| compound | space group | system | measured | functional | calculated energy gap [eV] |
|---|---|---|---|---|---|
| WSSe | P-3m1 | sheet, 3 layers | WSSe (P3m1): optical gap 1.89 eV (film, 1 layer, 4 K, reflectance contrast and photoluminescence) | HSE06@PBE | 1.51 |